Computed values

r2SCAN meta-GGA gives Mn5Al8 (I4/m) a total magnetic moment per atom of 1.07 μB per atom.
r2SCAN meta-GGA gives double perovskite Sr2SmNbO6 a V/N of 14.5 A^3/atom.
r²SCAN+rVV10 predicts that the (01-18) face of CdSn2As2 (R-3m, no. 166) has a surface formation energy of 0.62 J/m2.
r2SCAN meta-GGA predicts that Ti2WRe (Fm-3m, no. 225) has a bulk modulus B0 of 219 GPa.
QSGW predicts that Tl3ScIn2Se6 (C2/m, no. 12) has a theoretical energy gap of 0.77 eV.
r2SCAN meta-GGA gives AgVOF4 (P2_1/c, no. 14) a mass density of 4.56 g/cm^3, an E_compound − E_competing phases of -75 meV per atom and a cohesive energy (E_coh) of 4.45 eV/atom.
GW (G0W0@r²SCAN) predicts that Rb4NaVWO4F8 (Pmm2, no. 25) (start: r²SCAN) has a theoretical energy gap of 6.62 eV.
r2SCAN meta-GGA gives CaGdLuO4 (Pnma) a mass density of 7.67 g/cm^3, an E_compound − E_competing phases of 40 meV per atom and a cohesive energy (E_coh) of 6.70 eV/atom.
r2SCAN meta-GGA predicts that ordered CsIn0.5Ga0.5F3 (R-3m, no. 166) has a total magnetic moment per atom of 0.00 μB per atom.
r2SCAN meta-GGA gives ZrIn (P4/mmm) a mean E_vac for a set of vacancies of 1.62 eV.
r²SCAN+U gives NiWO4 (P2/c) a theoretical energy gap of 3.14 eV. In experiments on NiWO4 (P2/c), the band gap is 3.0 eV (monoclinic wolframite, powder, 300 K, optical absorption).
r2SCAN meta-GGA predicts that BeZnP4 (Pbca) has a V/N of 17.8 A^3/atom.
r²SCAN+rVV10 predicts that CsGaGe4Se10 (I-4, no. 82) has a total magnetic moment per atom of 0.00 μB per atom.
r²SCAN+rVV10 predicts that the (103) face of BaBe2As2 (I4/mmm, no. 139) has an ionization potential of 3.84 eV.
evGW0 predicts that TaO(PO4) (Pnma, no. 62) has a theoretical energy gap of 6.16 eV.
r2SCAN meta-GGA predicts that In2Hf3N4 (P-3m1, no. 164) has a formation energy per atom of -1.38 eV/atom.
r²SCAN+rVV10 predicts that PbSn6GeTe8 (Fm-3m, no. 225) has a total magnetic moment per atom of 0.00 μB per atom.
r2SCAN meta-GGA gives InSi2N3 (Cmc21) an elastic shear modulus of 114 GPa and a Young modulus of 287 GPa.
r2SCAN meta-GGA predicts that Ti3Ru5B2 (P4/mbm, no. 127) has a mass density of 8.80 g/cm^3, an E_compound − E_competing phases of 22 meV per atom, a cohesive energy (E_coh) of 6.46 eV/atom and a DOS at EF of 0.62 per eV per atom.
r2SCAN meta-GGA predicts that ZnAl2GeN4 (P-42m, no. 111) has a bulk modulus B0 of 202 GPa.
r2SCAN meta-GGA predicts that Rb2TeBrClF4 (P-1, no. 2) has an elastic shear modulus of 6 GPa and a Young modulus of 16 GPa.
r2SCAN meta-GGA gives NbVC (P3m1, no. 156) a V/N of 12.5 A^3/atom.
r2SCAN meta-GGA predicts that the (301) face of Pt6Cu3H (Pmmn, no. 59) (slab: large) has a r2SCAN-calculated adsorption energy E_ads for OH of 0.29 eV.
DD-RSH-CAM with spin-orbit coupling predicts that LiCdAl3As4 (P-43m, no. 215) has an offset of the lowest direct gap above the band gap calculated with DD-RSH-CAM of 0.00 eV.
r²SCAN+rVV10 gives Ta8InBi (I4mm, no. 107) an elastic shear modulus of 41 GPa and a Young modulus of 112 GPa.
r²SCAN+rVV10 predicts that the (112) face of Pt2CuAl (I4/mmm, no. 139) has a WF of 5.14 eV.
r2SCAN meta-GGA gives ZnAl2SnN4 (I-4, no. 82) a mass density of 5.17 g/cm^3, an E_compound − E_competing phases of 14 meV per atom and a cohesive energy (E_coh) of 4.73 eV/atom.
r2SCAN meta-GGA predicts that Pd5AlSi (P4/mmm, no. 123) has a mass density of 9.40 g/cm^3, an E_compound − E_competing phases of 22 meV per atom, a cohesive energy (E_coh) of 4.79 eV/atom and a DOS at EF of 0.25 per eV per atom.
r²SCAN, without spin-orbit coupling, averaged at 300 K, over all directions gives Mg45Cd3N32 (R3) an average effective mass of holes of 9.41 m_e.
r2SCAN meta-GGA gives the (211) face of Cr2Be3Si (P4_332, no. 212) a surface formation energy of 2.29 J/m2.
r²SCAN+rVV10 predicts that the (100) face of TiVO4 (Pmma, no. 51) has a WF of 5.05 eV.
r²SCAN+rVV10 predicts that AlNbCl8 (C2/c, no. 15) has a bulk modulus B0 of 17 GPa.